CoRhAs (Pnma): calculated and measured properties

Volume. Calculations give 13.23 Å³/atom with SevenNet-0 (machine-learned potential), 13.18 Å³/atom with MACE-MPA-0 (machine-learned potential), 12.93 Å³/atom with r2SCAN, 13.16 Å³/atom with PBE and 12.83 Å³/atom with PBEsol. Measurements give 12.99 Å³/atom (diffraction).